Compound & Symmetry & System & Theory & Remark & Volume per atom [Å³ per atom] & measured \\
\hline
AlVO4 (aluminum orthovanadate) & Fd-3m & - & DFT-HSE06 & - & 11 & - \\
B3 beryllium sulphide & - & pressurized to 1.5 GPa & MACE-MPA-0 (machine-learned potential) & - & 14 & - \\
Ti2Ru3Al & P4/mmm & - & MS2 & - & 14 & - \\
La2 Ni2 P1 Si1 & P-6m2 & - & HISS & - & 20 & - \\
C1 Si2 Sn3 & Cm & - & PET-OMAD-S (machine-learned potential) & - & 22 & - \\
Pt1 Si1 & Pm-3m & - & TM & - & 14 & Pt1 Si1 (Pnma): volume 14.95 Å³/atom (diffraction) \\
half-Heusler TaIrGe & - & - & DFT-PBEsol & - & 18 & - \\
SrN6 & Fddd & at 5 GPa & AM05 & - & 14 & - \\
Ge4 Ti1 V1 & F222 & - & DFT-PBEsol & - & 15 & - \\
HgWO4 (mercury(II) tungstate) & C2/c & - & DFT-r2SCAN & - & 14 & volume 13.47 Å³/atom (295 K, diffraction) \\
Be4 S7 Se1 Zn4 & P3m1 & - & DFT-PBEsol & - & 17 & - \\
Ca2 N1 P1 Sr1 & P4/mmm & - & WC & - & 22 & - \\
Au1 V1 & P4/nmm & - & BEEF-vdW & doubtful & 16 & - \\
Al6 Co1 Ir2 Ti3 & Cmmm & - & DFT-PBEsol & - & 14 & - \\
Al2 Cd1 O6 Sn1 & P-3m1 & - & rVV10 & - & 12 & - \\
Si3 Sn1 & Pmmn & - & DFT-PBEsol & - & 23 & - \\
Al1 O3 Sb1 & Pm-3m & - & SevenNet-l3i5 (machine-learned potential) & - & 11 & - \\
In2 Se1 Te1 & Cm & +3% axial strain in the [010] direction & MACE-MPA-0+D3(BJ) (machine-learned potential) & doubtful: it relaxed to a cell whose proportions differ from the given one's by over 8% & 29 & - \\
Al5NP3As & Imm2 & - & DFT (LDA) & - & 18 & - \\
ScAlN2 & P4/mmm & - & DFT-HSE06 & - & 10 & - \\
Ba1 Cd3 Te4 & P4/mmm & - & DFT-PBEsol & - & 31 & - \\
Bi1 Cs1 F6 Zn1 & P312 & - & r2SCAN+SOC & - & 21 & - \\
Al5 La1 Y4 & P4/mmm & - & DFT-r2SCAN & - & 24 & - \\
Nb3 W2 & I4/mmm & - & DFT-PBEsol & - & 17 & - \\